PBEsol+D3(BJ) run on SrCO3 (R3m), -1% [1-100] uniaxial strain (remark: without LO-TO splitting) finished: ω_max(Γ) = 1447 1/cm [observed: unstrained SrCO3 (Pnma): highest zone-centre phonon = 1546 cm⁻¹ (298 K, Raman spectroscopy)]
HSE06 hybrid DFT run on SnGeSi6 (Pmm2), under an applied pressure of 3 GPa finished: unit cell dimension a = 3.914 Å, b-axis lattice constant = 3.914 Å, length of lattice vector c = 11.12 Å, calculated density = 3.506 g/cm^3, mean NN distance = 2.375 Å, shortest Ge–neighbor distance in the first coordination shell = 2.388 Å
r2SCAN+D4 run on In3GaP3As (Cm), +2.4% biaxial strain in (001), no Poisson relaxation finished: calculated direct band gap = 0.476 eV
r2SCAN meta-GGA run on Sr2Pd2Ag (C2/m) finished: DOS near EF (about ±0.4 eV) = 0.344 states/eV per atom